## rock-salt InN (space group Fm-3m), -1% uniaxial strain along [111]
DFT (r2SCAN) results
atomic volume: 13 Å3/atom
experimental value: unstrained InN (P63mc): volume 15.39 Å³/atom (diffraction)

## RbNaH2I4 (space group I222)
DFT-PBEsol results
atomic volume: 34 Å3/atom

## Ti7MnGe4 (space group C2/m), ε_biax = +0.8% in the (001) plane
DFT-PBEsol results
atomic volume: 15 Å3/atom

## RbNaLiH3 (space group Imm2)
MACE-MPA-0 (machine-learned potential) results
atomic volume: 16 Å3/atom